First-principles data

BiSbO4 (bismuth antimonate) in No. 88 / HSEsol+SOC / volume: 13.2 Å³ per atom; vs observed: BiSbO4 (C2/c): volume = 12.86 Å³/atom (293 K, diffraction)
2H-niobium diselenide, tellurium incorporated on the niobium sublattice, 1 in 8 / r²SCAN+D3(BJ) / substitution energy: 4.13 eV
MgGa2SnN4 in No. 6 / AM05 / theoretical widest gap near the Fermi level: 0.993 eV / theoretical gap between filled and empty levels: 0.993 eV
ordered Mg0.5Zn0.5Se in No. 31 / PBEsol / shear modulus (Hill average): 20.23 GPa / Young's modulus (Hill average): 54.09 GPa / Poisson's ratio (Hill average): 0.337 / longitudinal speed of sound in a polycrystal: 4.400 km/s / transverse speed of sound in a polycrystal: 2.182 km/s
Mo3Se4 in No. 148 / LDA / theoretical widest gap near the Fermi level: 1.106 eV / theoretical gap between filled and empty levels: 0.000 eV; vs observed: band gap = 0 eV (Chevrel phase, a metal, no gap)
Ba6Os2N6O in No. 148 / r2SCAN / lattice constant a: 8.087 Å / lattice constant c: 17.30 Å / density: 6.629 g/cm³ / mean distance to the nearest neighbour: 2.235 Å / mean distance from Os to its 3 nearest neighbours: 1.818 Å
Ba2CaBiO6 in R-3, (11-20) surface, 9.2 Å film / HSE06 (remark: doubtful: it includes the strain energy of another functional's geometry) / surface energy: 0.77 J/m²
ZnMoO4 (zinc molybdate) in No. 14, niobium incorporated on the molybdenum sublattice, 1 in 4 / PBEsol / substitution energy: 0.75 eV
(11-20) B4PAsSb2 surface in No. 160, 8.7 Å film / HISS / theoretical smallest direct gap: 1.559 eV
(110) AgCu9 surface in No. 123, 3.7 Å film / PET-OMAD-S (machine-learned potential) / surface energy: 1.74 J/m²
ZrMo2N3 in No. 193 / OFR2 (remark: doubtful: it includes the strain energy of another functional's geometry) / formation energy: -0.94 eV per atom
ordered TaWS1.5Se2.5 in No. 156, neutral tungsten vacancy (site 2 of 2), 48-atom cell, from the pure elements / LDA (remark: doubtful: it includes the strain energy of another functional's geometry) / formation energy: 5.40 eV
RbBeI3 in No. 12 / MS1 (remark: doubtful: it includes the strain energy of another functional's geometry) / formation energy: -1.13 eV per atom
Co8BC3 in No. 12 / PBEsol (remark: doubtful: it relaxed to a cell whose proportions differ from the given one's by over 8%) / formation energy: 0.00 eV per atom
(110) WRh surface in No. 123, 5.8 Å film / r2SCAN / surface energy: 3.39 J/m²
Ca2HfThBr12 in No. 25, neutral bromine vacancy (site 8 of 8), 32-atom cell / rVV10 / mean outward shift of the defect site's first shell of neighbours: 0.022 Å / largest shift of a host atom: 0.595 Å
MoAl5 in No. 15, manganese incorporated on the aluminum sublattice (next to 9 Al and 3 Mo), 1 in 30 / PBEsol / density of states within about 0.4 eV of the Fermi level: 0.280 states/eV per atom / spin polarisation near the Fermi level: -7.06 % / net spin moment of the cell: 3.687 μB / largest spin moment on one atom: 3.033 μB
(11-20) CuIrS2 surface in No. 166, 10.7 Å film / optB86b-vdW / ionization energy: 5.34 eV
(110) Na2AgCl3 surface in No. 139, 11.1 Å film / r2SCAN / surface energy: 0.20 J/m²
L21 Co2FeSi / PBEsol / density of states within about 0.4 eV of the Fermi level: 1.109 states/eV per atom / largest spin moment on one atom: 2.733 μB; vs observed: ordered moment = 2.6 μB (L2_1 full Heusler, for Fe, 300 K, XMCD at L2)
ordered AlAs0.2Sb0.8 in No. 44, neutral oxygen at an interstitial site, 50-atom cell, from the pure elements / PBEsol / formation energy: -1.87 eV
BaMoWO6 in P312 / PBEsol (remark: doubtful: the cell and its end members may not have kept one structure) / energy of mixing from BaW2O6 and BaMo2O6 in the C2/m structure: 66.85 meV/atom
ordered W0.625Mo0.375 in No. 123, neutral molybdenum vacancy (site 2 of 2), 32-atom cell / optB88-vdW / density of states within about 0.4 eV of the Fermi level: 0.607 states/eV per atom
YSc2Rh3 in P4/mmm, neutral Rh vacancy (13-fold site), 24-atom cell / PBEsol / density of states within about 0.4 eV of the Fermi level: 0.522 states/eV per atom